First-principles data

| Crystal | Symmetry | System | experiment | Theory | Remark | Result |
|---|---|---|---|---|---|---|
| YMn2O6 | P-31m, No. 162 | - | - | GGA-PBEsol | - | unit-cell edge length a 4.861 Å; length of lattice vector c 4.836 Å; density 4.946 g cm⁻³; nearest-neighbor distance averaged over all atoms 1.901 Å |
| AsFCl2 | Cm | at 6 GPa | - | SevenNet-0+D3(BJ) (machine-learned potential) | doubtful: it relaxed to a cell whose proportions differ from the given one's by over 8% | softest optical mode frequency at q = 0 (negative if unstable) 93.46 1/cm |
| Cd3Zn4O7 | R3m, No. 160 | - | - | GW (G0W0@r2SCAN) | - | calculated minimum direct band gap 0.713 eV |
| Mg2ZnNi | P4/mmm | - | - | r²SCAN | - | cell volume per atom 15.3 Å3/atom |
| Cd2PdCuP2 | P-6m2, No. 187 | - | - | r²SCAN | - | density of states within about 0.2 eV of the Fermi energy 0.347 states/eV per atom |
| RuIr2Ag | P3m1, No. 156 | - | - | r²SCAN | - | cell volume per atom 14.8 Å3/atom |
| CaScAu2Ga2 | P-3m1 | at 8 GPa | - | AM05 | - | density of states within about 0.2 eV of the Fermi energy 0.386 states/eV per atom |
| BaSrCu3O5 | Amm2, No. 38 | - | - | WC | - | calculated energy gap 0.00 eV |
| Hf4AgCu | P4/mmm, No. 123 | - | - | GGA-PBEsol | - | softest optical mode frequency at q = 0 (negative if unstable) 56.69 1/cm; phonon-induced electrical resistivity parallel to the basal plane at room temperature 34.94 micro-ohm cm; phonon-limited electrical resistivity ρc at room temperature 43.27 micro-ohm cm; electron-phonon coupling parameter 0.349; mean free path of electrons at room temperature 6.574 nm |
| BaEu4Cd | P4/mmm, No. 123 | - | - | GGA-PBEsol | - | bulk elastic modulus 18 GPa |
| ε-iron monosilicide | - | (001) in-plane biaxial strain of +3% | unstrained FeSi (cubic FeSi (B20), P213): smallest direct gap 0.07 eV (single crystal, 7 K, spectroscopic ellipsometry) | TASK | - | calculated minimum direct band gap 0.260 eV |
| La2YLuO6 | P21/c, No. 14 | - | - | MACE-MPA-0+D3(BJ) (machine-learned potential) | - | cell volume per atom 14.8 Å3/atom |
| MgCdZn3Se5 | R3m | - | - | GGA-PBEsol | without LO-TO splitting | highest phonon wavenumber at q = 0 (without LO–TO splitting) 314 1/cm |
| Mg4Sn3GeN8 | P1, No. 1 | - | - | HSE | - | calculated minimum direct band gap 2.676 eV |
| beta-HfMo2O8 | C2/c | +1.5% uniaxial strain along [100] | - | PET-OMat-S (machine-learned potential) | - | cell volume per atom 13.3 Å3/atom |
| LiSr2AuO4 | P4/mmm | - | - | r2SCAN+D4 | - | calculated energy gap 1.72 eV |